Calculated properties

Within r2SCAN, beta-Ti3Au is found to have a V/N of 16.5 Å³ per atom. In experiments on it, the volume is 16.54 Å³/atom (diffraction).
Ba4Pt2CuAu (space group R3m) (1 + 1 superlattice) was studied in r2SCAN+SOC, where its V/N equals 38.8 Å³ per atom.
Within r2SCAN, TiCu2Al (space group P4/mmm) is found to have a V/N of 13.6 Å³ per atom. Experimentally, TiCu2Al (Fm-3m) has a volume of 13.66 Å³/atom (diffraction).
Within PBEsol, TaTiIr10 (space group Pmma) (2 + 2 superlattice) is found to have a V/N of 14.3 Å³ per atom.